r2SCAN predicts that YIrSi in Pnma has a mean atomic volume of 18 Å3/atom.

r2SCAN gives trigonal BaGe4O9 in P321 a mean atomic volume of 13 Å3/atom. In experiments on BaGe4O9 (P3), the volume is 13.17 Å³/atom (diffraction).

r2SCAN predicts that Pr2Ti2O7 in P21 has a mean atomic volume of 13 Å3/atom.

r2SCAN+rVV10 predicts that rhombohedral TlGe3SbTe5 in R3m has a mean atomic volume of 29 Å3/atom.

r2SCAN predicts that Nd2Hf2O7 pyrochlore has a mean atomic volume of 14 Å3/atom.

r2SCAN predicts that cubic MgAg2Cd in Fm-3m has a mean atomic volume of 18 Å3/atom. Measurements on it find a volume of 18.29 Å³/atom (diffraction).

HSE06 predicts that cubic BAs in F-43m has a mean atomic volume of 14 Å3/atom. When it is measured, the volume is 13.63 Å³/atom (diffraction).

r2SCAN gives orthorhombic LaO(O2) in Cmcm a mean atomic volume of 13 Å3/atom.

r2SCAN predicts that hexagonal YMgAg in P-62m has a mean atomic volume of 23 Å3/atom. Experimentally, it has a volume of 23.37 Å³/atom (diffraction).

HSE06 gives triclinic BaSm5Al3Si9ON20 in P1 a mean atomic volume of 12 Å3/atom.

r2SCAN gives CaSc2Te4 in C2/m a mean atomic volume of 32 Å3/atom.

r2SCAN+rVV10 gives LiCa3Te4 in Pm-3m a mean atomic volume of 31 Å3/atom.

r2SCAN+rVV10 predicts that monoclinic Sc2Te3 in C2/m has a mean atomic volume of 30 Å3/atom. Experimentally, Sc2Te3 (Fddd) has a volume of 29.41 Å³/atom (298 K, diffraction).

r2SCAN predicts that tetragonal LaPt2Al2 in P4/nmm (without spin polarization) has a mean atomic volume of 20 Å3/atom.

r2SCAN predicts that monoclinic La2CuAu2 in C2/m has a mean atomic volume of 25 Å3/atom.

r2SCAN gives NaCl-type GdTe a mean atomic volume of 30 Å3/atom.